How well do first-principles methods describe Cs6Ho21Te34Cl (C2/m)?

### Volume
| source | value | notes |
|---|---|---|
| r²SCAN+rVV10 | 36.17 Å³/atom | calculated |
| experiment | 36.34 Å³/atom | 293 K, diffraction |